DFT results

At the PBEsol level, orthorhombic Zr2SrBaO6 in Pmm2 shows a calculated energy band gap of 3.16 eV.

According to MACE-MPA-0 (machine-learned potential), WC-type WN (-0.75% [11-20] uniaxial strain) has a mean atomic volume of 9.8 A^3/atom. Experiment gives unstrained WN (P-6m2) a volume of 10.23 Å³/atom (diffraction).

According to PBEsol, trigonal MgSiN2 in P3m1 has a calculated min. direct gap of 1.569 eV. When MgSiN2 (Pna21) is measured, the smallest direct gap is 6.35 eV (film, optical transmittance).

According to PET-OMAD-S (machine-learned potential), monoclinic AlIn3As4 in Cc has an energy relative to the Cm ordering with 42% unlike pairs of -0.058 meV per atom.

At the HSE06@PBE level, an isolated sheet of Zr2S3Se shows a calculated min. direct gap of 1.734 eV.

According to vdW-DF-cx, tetragonal ZnMg3O4 in P4/mmm (ε = -3.6% along [001], all other strain components zero) has a calculated min. direct gap of 3.785 eV.

At the TASK level, zincblende InP shows a mh* (harmonic average over directions) of 0.217 m0. Measurements on it find a hole mass of 0.64 m_e (density-of-states).

At the LAK level, triclinic Al2In2As2SbP in P1 (P1 site ordering, fraction of unlike pairs = 56%) (remark: doubtful: it includes the strain energy of another functional's geometry) shows a total energy with respect to the Pm-ordered phase of -1.855 meV per atom.

According to PBEsol, trigonal ZnCu5 in P-3m1 has a mean atomic volume of 11.7 A^3/atom.

According to PBE, rhombohedral Al2In3As2Sb3 in R3m (ε_biax = -1% in the (0001) plane) has a mean atomic volume of 30.6 A^3/atom.

At the PBE level, Hf3NbO8 in Pm-3m (+3% biaxial strain in the (001) plane) shows a calculated energy band gap of 0.00 eV.

At the PW91 level, pyrite-type PdS2 in Pa-3 shows a mean atomic volume of 17.7 A^3/atom. Measurements on PdS2 (Pbca) find a volume of 18.99 Å³/atom (diffraction).